Computed values

Calculations on NaAlTe2 in I4/mcm with HSE06 hybrid DFT yield an E_f of -0.8 eV atom⁻¹.
Calculations on Rb2RhH5 in Fmm2 with r2SCAN meta-GGA yield a density of 2.86 g/cm³ and an E_coh of 2.57 eV atom⁻¹.
Calculations on CdS in I41md with GGA-PBE yield a density of 5.69 g/cm³, an E_hull (compound itself excluded from the hull) of 322 meV atom⁻¹, an E_coh of 2.24 eV atom⁻¹ and a density of states at the Fermi level of 0.02 per eV per atom. Experimentally, CdS (P63mc) has a cohesive energy of 2.84 eV per atom (heats of formation). Experimentally, CdS (phase not stated) has a density of 4.82 g/cm³ (single crystal, hexagonal, class 6mm).
With HSE06 with spin-orbit coupling, we obtain for Na2ZnSnS4 in I-4 a minimum direct gap minus fundamental gap from HSE06 with spin-orbit coupling of 0.00 eV and an E_g(HSE06) − E_g(HSE06+SOC) of 0.00 eV.
Calculations on Ti3BN in Cmcm with r2SCAN meta-GGA yield a density of 4.82 g/cm³, an E_hull (compound itself excluded from the hull) of 55 meV atom⁻¹, an E_coh of 6.18 eV atom⁻¹ and a density of states at the Fermi level of 0.39 per eV per atom.
With r2SCAN meta-GGA, we obtain for Ba2FeO4 in C2/m an E_f of -2.4 eV atom⁻¹.
Calculations on ordered K0.5Na0.5MnO2 in P21 with r²SCAN+U+rVV10 yield a density of 4.04 g/cm³ and an E_hull (compound itself excluded from the hull) of 46 meV atom⁻¹.
With GGA-PBE, we obtain for RbAgS in Cmcm a total magnetic moment per atom of 0.0 μ_B/atom.
With r2SCAN meta-GGA, we obtain for Na4SnSe4 in P-421c an average volume per atom of 27 A^3/atom.
Calculations on (NS2Cl2)2(S2O3) in P1 with r²SCAN+D3 yield a total magnetic moment per atom of 0.0 μ_B/atom.
Calculations on tetragonal CsAuCl3 perovskite in I4/mmm with r²SCAN+rVV10 yield an average volume per atom of 29 A^3/atom. Measurements on it find a volume of 30.49 Å³/atom (diffraction).
Calculations on KZnAs in P63/mmc with GGA-PBE yield a total magnetic moment per atom of 0.0 μ_B/atom.
With r2SCAN meta-GGA, we obtain for Cs3TaS4 in I-43m a density of 3.89 g/cm³, an E_hull (compound itself excluded from the hull) of 65 meV atom⁻¹ and an E_coh of 4.21 eV atom⁻¹.
With r²SCAN+U, with Eu²⁺ and U = 5 eV, we obtain for EuF2 in P-62m a r2SCAN+U energy of the lowest unoccupied 4f state of 15.2 eV and an uppermost filled 4f level position calculated with r2SCAN + Hubbard U of 4.8 eV.
Calculations on GdCdAlTiO6 in Pc with r²SCANh yield an average volume per atom of 11 A^3/atom.
Calculations on LiSr2AuP2 in Pmma with r²SCAN+rVV10 yield a total magnetic moment per atom of 0.0 μ_B/atom.